{"compound": "TaMoS3Te", "space_group": "P3m1", "method": "rev-vdW-DF2", "formation energy [eV atom⁻¹]": -0.9}
{"compound": "delta-H2Ti", "method": "DFT-PBE", "formation energy [eV atom⁻¹]": -0.5, "measured": "formation enthalpy -144.4 kJ/mol, or -0.4987 eV/atom (powder, experimental value quoted from a compilation)"}
{"compound": "LiPdGa6", "space_group": "P4/mmm", "method": "MACE-MPA-0 (machine-learned potential)", "remark": "doubtful: it relaxed to a cell whose proportions differ from the given one's by over 8%", "formation energy [eV atom⁻¹]": -0.3}
{"compound": "zinc blende BP", "space_group": "#216", "method": "PET-OMat-S (machine-learned potential)", "formation energy [eV atom⁻¹]": -0.4, "measured": "formation enthalpy -27.6 kcal/mol, or -0.598 eV/atom (cubic, 298 K)"}